HSE06 gives Na2In2SiS6 [Cc, monoclinic] a cell parameter a of 12.048 angstrom, a lattice constant b of 7.958 angstrom, a lattice parameter c of 12.357 angstrom and a unit-cell angle β of 108.11 °. revPBE+D3 gives NaInO2 [R-3m, rhombohedral] a cell parameter a of 3.255 angstrom and a lattice parameter c of 16.353 angstrom. Experimentally, it has a = 3.235, c = 16.35 Å (CsCl2I type). vdW-DF2 predicts that ScAu2 [I4/mmm, tetragonal] has a cell parameter a of 3.686 angstrom and a lattice parameter c of 9.074 angstrom. In the lab, ScAu2 (I4/mmm) shows a = 3.508, c = 8.725 Å (MoSi2 type). optB86b-vdW gives tetragonal CsPb2Br5 a cell parameter a of 8.473 angstrom and a lattice parameter c of 14.909 angstrom. In experiments on it, a = 8.493, c = 15.179 Å (layered tetragonal, single crystal, 300 K, single-crystal XRD). HSEsol gives BaCuSeF [P4/nmm, tetragonal] a cell parameter a of 4.185 angstrom and a lattice parameter c of 9.045 angstrom. Measurements on BaCuSeF (P4/nmm) find a = 4.239, c = 9.122 Å. optB86b-vdW predicts that Ba4Cu3Ge20 [Pm-3n, cubic] has a cell parameter a of 10.698 angstrom. Experiment gives it a = 10.676 Å (diffraction). HSEsol gives CaCl2-type CaBr2 [Pnnm, orthorhombic] a cell parameter a of 6.518 angstrom, a lattice constant b of 6.861 angstrom and a lattice parameter c of 4.316 angstrom. Experiment gives CaBr2 (Pnnm) a = 6.584, b = 6.871, c = 4.342 Å (diffraction, on the paper's own axes). rVV10 gives NaBH4 [P4_2/nmc, tetragonal] a cell parameter a of 4.279 angstrom and a lattice parameter c of 5.803 angstrom. Experimentally, it has a = 4.332, c = 5.869 Å (10 K, neutron powder diffraction). PBE+D3 gives monoclinic CrCl3 (remark: D3 may have made this false) a cell parameter a of 5.955 angstrom, a lattice constant b of 10.310 angstrom, a lattice parameter c of 6.084 angstrom and a unit-cell angle β of 108.40 °. Experiment gives it a = 5.959, b = 10.321, c = 6.114 Å (monoclinic layered, 298 K, single crystal diffraction, on the paper's own axes). r²SCAN+D4 gives 2H-WSe2 [P63/mmc] a cell parameter a of 3.303 angstrom and a lattice parameter c of 13.226 angstrom. In the lab, it shows a = 3.29, c = 12.95 Å (hexagonal). revPBE gives Fe2(SeO3)3 [P6_3/m, hexagonal] a cell parameter a of 8.347 angstrom and a lattice parameter c of 7.598 angstrom. In experiments on Fe2(SeO3)3 (P63/m), a = 7.872, c = 7.326 Å (single crystal, single-crystal X-ray diffraction). r²SCAN+D3 gives Ni2MnIn [Fm-3m, cubic] a cell parameter a of 5.996 angstrom. Measurements on it find a = 6.071 Å (L2_1, X-ray diffraction). RPBE predicts that rock-salt LaS has a cell parameter a of 5.929 angstrom. Experimentally, it has a = 5.84 Å (rock-salt). r²SCAN0 gives Ba2TiO4 [P21/c] a cell parameter a of 6.126 angstrom, a lattice constant b of 7.651 angstrom, a lattice parameter c of 11.829 angstrom and a unit-cell angle β of 117.43 °. RPBE predicts that Bi2Hg3S2Cl8 [C2/m, monoclinic] (remark: it relaxed far from the starting structure) has a cell parameter a of 13.494 angstrom, a lattice constant b of 7.938 angstrom, a lattice parameter c of 10.327 angstrom and a unit-cell angle β of 107.87 °. In the lab, Bi2Hg3S2Cl8 (C2/m) shows a = 12.938, b = 7.383, c = 9.261 Å (on the paper's own axes). AM05 gives ferberite (FeWO4) a cell parameter a of 4.657 angstrom, a lattice constant b of 5.655 angstrom, a lattice parameter c of 4.916 angstrom and a unit-cell angle β of 89.39 °. As measured, FeWO4 (P2/c) has a = 4.742, b = 5.716, c = 4.971 Å (single crystal, 300 K, single-crystal XRD, on the paper's own axes). PBE gives IrSn2 [Fm-3m, cubic] a cell parameter a of 6.435 angstrom. Measurements on IrSn2 (Fm-3m) find a = 6.338 Å (fluorite type). rev-vdW-DF2 predicts that orthorhombic LaRhO3 has a cell parameter a of 5.809 angstrom, a lattice constant b of 7.889 angstrom and a lattice parameter c of 5.478 angstrom. Experiment gives LaRhO3 (Pnma) a = 3.94 Å (perovskite, only a listed, on the paper's own axes). r²SCANh gives NaSb [P2_1/c, monoclinic] a cell parameter a of 6.793 angstrom, a lattice constant b of 6.322 angstrom, a lattice parameter c of 12.465 angstrom and a unit-cell angle β of 117.38 °. When it is measured, a = 6.8, b = 6.34, c = 12.48 Å (experimental cell quoted from Crystal Structures 1, on the paper's own axes). r²SCAN+D3 predicts that Nb [Im-3m, cubic] has a cell parameter a of 3.282 angstrom. Experiment gives it a = 3.3 Å (293 K, X-ray diffraction). PBE+D3 predicts that orthorhombic LuFeO3 [Pnma, orthorhombic] has a cell parameter a of 5.583 angstrom, a lattice constant b of 7.561 angstrom and a lattice parameter c of 5.180 angstrom. When it is measured, a = 5.215, b = 5.554, c = 7.564 Å (orthorhombic perovskite, Pbnm setting, powder XRD, on the paper's own axes). optB86b-vdW gives kyawthuite (BiSbO4) [C2/c] a cell parameter a of 12.062 angstrom, a lattice constant b of 4.965 angstrom, a lattice parameter c of 5.506 angstrom and a unit-cell angle β of 106.22 °. In the lab, it shows b = 4.878 Å (single crystal, single-crystal XRD, on the paper's own axes). AM05 gives double perovskite Cs2NaBiCl6 a cell parameter a of 10.986 angstrom. In experiments on Cs2NaBiCl6 (Fm-3m), a = 10.843 Å (298 K, diffraction). r²SCANh gives CsCl-type HoRh a cell parameter a of 3.375 angstrom. As measured, it has a = 3.388 Å. rev-vdW-DF2 predicts that cubic CoSe2 has a cell parameter a of 5.804 angstrom. When it is measured, a = 5.859 Å. PBE+D3 predicts that anatase TiO2 [I4_1/amd, tetragonal] has a cell parameter a of 3.788 angstrom and a lattice parameter c of 9.569 angstrom. Experiment gives it a = 3.784, c = 9.507 Å (anatase). PBE predicts that SrB6 [Pm-3m, cubic] has a cell parameter a of 4.197 angstrom. As measured, it has a = 4.2 Å (CaB6 type (D21)). BLYP gives CdMoTeO6 [P-42_1m, tetragonal] a cell parameter a of 5.410 angstrom and a lattice parameter c of 9.900 angstrom. In experiments on CdMoTeO6 (P-421m), a = 5.284 Å (tetragonal). r2SCAN gives NaAsS2 [P2_1/c, monoclinic] a cell parameter a of 5.841 angstrom, a lattice constant b of 11.533 angstrom, a lattice parameter c of 5.598 angstrom and a unit-cell angle β of 90.17 °. LDA gives alpha-Ta2C [P-3m1, trigonal] a cell parameter a of 3.076 angstrom and a lattice parameter c of 4.891 angstrom. Experimentally, it has a = 3.104, c = 4.941 Å (Mo2C type, pseudohexagonal). BEEF-vdW gives chalcopyrite CdSnAs2 a cell parameter a of 6.269 angstrom and a lattice parameter c of 12.268 angstrom. When it is measured, a = 6.094, c = 11.918 Å (chalcopyrite, x-ray diffraction). r2SCAN gives tetragonal Mo5Si3 [I4/mcm, tetragonal] a cell parameter a of 9.651 angstrom and a lattice parameter c of 4.899 angstrom. Experiment gives it a = 9.643, c = 4.91 Å (D8m).